compound	space group	case	functional	result	experiment
Sn1 Zr3	P6_3/mmc, hexagonal	-	PET-OMat-S (machine-learned potential)	formation energy per atom -0.36 eV/atom	-
Al1 Ga1 N4 Sc2	Pm, monoclinic	(1+1) SL	r2SCANh	median optical transition energy 7.434 eV	-
Sb1 Se1 U1	P4/nmm, tetragonal	-	BEEF-vdW	net magnetic moment μ 0.90 μB/atom	saturation moment per atom 0.56 μB (5 K, spontaneous moment from easy-axis magnetisation)
K2TaNbO6	R3m	1 + 1 superlattice	MS0	onset energy of strong light absorption (abs. coeff. 10/μm) 3.854 eV; optical reflectance for 589 nm light 15.56 %; n(589 nm) 2.303; optical extinction coefficient at a wavelength of 589 nm 0.000; n(193 nm) 1.068; optical extinction coefficient at a wavelength of 193 nm 1.561	KTa0.5Nb0.5O3 (alloy): refractive index 2.275 (film, at 488 nm)